Calculated properties

r2SCAN run on CaGa2S4 (P21/c), (111) surface finished: E_surf = 0.5 J/m2
r2SCAN run on Lu₂(CN₂)₃ (R3̄c, No. 167) finished: V/N = 15 A^3/atom; vs measured: volume 15.13 Å³/atom (293 K, diffraction)
r2SCAN+D4 run on Ti5Ir (Cmmm) finished: bulk modulus B = 139 GPa
r2SCAN run on Hf2Ti3C4 (C2/m) finished: V/N = 12 A^3/atom
r2SCAN+U+rVV10 run on Li7W5O16 (Cm) finished: V/N = 11 A^3/atom
HSE06 run on Ag₂HgSiTe₃Se (P1, No. 1) finished: computed band gap = 1.6 eV
r2SCAN+rVV10 run on YInTe₂ (R3̄m, No. 166) (remark: without scattering by electrons) finished: lattice thermal conductivity along the a axis at 300 K from the Boltzmann transport equation with r2SCAN = 1.49 W/(m·K), lattice contribution to the thermal conductivity along b at 300 K (Boltzmann transport, r2SCAN meta-GGA) = 1.49 W/(m·K), c-axis lattice thermal conductivity at 300 K from the Boltzmann transport equation with r2SCAN = 1.12 W/(m·K), Tr(κL)/3 of the isotopically pure material at 300 K (BTE, r2SCAN functional) = 1.37 W/(m·K), max. principal κL (300 K, BTE, r2SCAN) = 1.49 W/(m·K)
r2SCAN+rVV10 run on SbAs₃Se₆ (P2₁/m, No. 11) finished: bulk modulus B = 27 GPa
r2SCAN, with independent particles run on Tb₂Rh₆Si (Fm3̄m, No. 225) finished: optical constant k of the film at 365 nm = 2.54, film refractive index at 365 nm = 2.42
r2SCAN+rVV10 run on In₂BiTe (R3̄m, No. 166) finished: E_f = -0.2 eV per atom
PBEsol, from the optical spectrum run on Ca₂InN (Cmcm, No. 63), wavelength: 633, thickness: 10 finished: plasma frequency of the conduction electrons = 2.87 eV
G0W0 with spin-orbit coupling run on KLaTe₂ (R3̄m, No. 166) finished: computed band gap = 2.5 eV
r2SCAN run on Er₂Rh₁₂Ge₇ (P6̄, No. 174) finished: intermediate-to-maximum principal plasma frequency ratio = 0.53, solar absorptance αs (flat surface) = 41 %, daylight transmittance at a film thickness of 10 nm = 23 %, Q_LSP (−ε′/ε″) at 633 nm = 0.16, reflectivity at 633 nm = 59 %, polarization-dependent reflectance difference (633 nm) = 3 points
HSE06 run on KScGe₂O₆ (C2/c, No. 15) finished: V/N = 13 A^3/atom
Boltzmann equation in PBEsol run on 2H-ZnS, temperature: 300 finished: average lattice thermal conductivity at 300 K from the Boltzmann transport equation (PBEsol) = 38.36 W/(m·K), smallest principal value of the PBEsol BTE lattice thermal conductivity tensor at 300 K = 37.43 W/(m·K), κL,max/κL,min at 300 K from the PBEsol phonon BTE = 1.07, mean relative phonon linewidth at 300 K (BTE, PBEsol) = 1.64 %, coherence fraction κC/κL at 300 K (PBEsol, BTE) = 0.18 %; vs measured: ZnS (F-43m): thermal conductivity 27 W/(m K) (300 K)
strained cells' stresses (r2SCAN) run on La₆UO₁₂ (R3̄, No. 148) finished: P-wave modulus (AMSET input) = 198 GPa
HSE06 with spin-orbit coupling where it matters, over all directions run on AgZn2GaS4 (I-42m) finished: CBM effective mass = 0.21 m₀
r2SCAN with the coupling to phonons run on ZrZnAl₂ (P4/mmm, No. 123) finished: Sommerfeld constant from r2SCAN with any spin-orbit coupling correction included = 2.58 mJ/(mol K²)
r2SCAN run on LaGeSi (Imma, No. 74) finished: magnetic moment = 0.0 μB per atom
HSE06 with spin-orbit coupling where it matters, averaged at 300 K, over all directions run on ZnAlON (Pca2₁, No. 29) finished: direction-averaged hole mass from HSE06 = 1.20 m₀
r2SCAN+U run on Ag₂ZnMnO₄ (P2/m, No. 10) finished: maximum local moment m_max = 2.71 μB, saturation magnetic polarisation Js = 0.00 T, E(lowest non-FM order) − E(FM) = -3 meV per magnetic atom
HSEsol run on CaCdSe₂ (P4/nmm, No. 129) finished: computed band gap = 1.9 eV
r2SCAN+rVV10 run on Ge₃SbTe₆ (P2₁/m, No. 11), (102̄) surface plane finished: workfunction = 4.6 eV
Eliashberg theory (on r2SCAN's linear response, with PBEsol's spin-orbit correction) run on Rh₃Te₄ (C2/m, No. 12) finished: Sommerfeld constant from r2SCAN with any spin-orbit coupling correction included = 11.13 mJ/(mol K²), superconducting transition temperature from anisotropic Eliashberg theory in r2SCAN, including any correction for spin-orbit coupling = 1.4 K, electron-phonon coupling constant = 0.53, superconducting Tc within the isotropic approximation to Eliashberg theory = 1.2 K, r2SCAN pairing gap variation over the Fermi surface, with spin-orbit correction if any = 59 %, London magnetic penetration depth of the defect-free crystal (r2SCAN plus any SOC correction) = 76 nm
HSE06 run on InNbO₄ (P2/c, No. 13) finished: E_f = -2.3 eV per atom
r2SCAN run on Nb5N6 (P63/mcm), (10-12) surface finished: workfunction = 3.4 eV
r2SCAN+rVV10 run on Li2ZnSiS4 (I-4) finished: magnetic moment = 0.0 μB per atom
r2SCAN run on Ti₃Co₃Al (Cmcm, No. 63) finished: mass per unit volume = 6.06 g/cc, energy relative to the most stable decomposition products = 183 meV per atom, cohesive energy (E_coh) = 4.84 eV per atom, DOS at the Fermi level = 0.57 per eV per atom
r2SCAN run on Ruddlesden-Popper Ba2SnO4 (I4/mmm) finished: bulk modulus B = 110 GPa
r2SCAN run on Pb₃GeO₅ (P2₁, No. 4) finished: modulus of rigidity = 25 GPa, modulus of elasticity in tension = 59 GPa
r2SCAN run on LiPrAsH (P4/nmm) (remark: 4f moments left out) finished: magnetic moment = 0.0 μB per atom
r2SCAN run on TaRh6In5 (P-3m1) finished: mass per unit volume = 11.58 g/cc, energy relative to the most stable decomposition products = 30 meV per atom, cohesive energy (E_coh) = 4.89 eV per atom, DOS at the Fermi level = 0.71 per eV per atom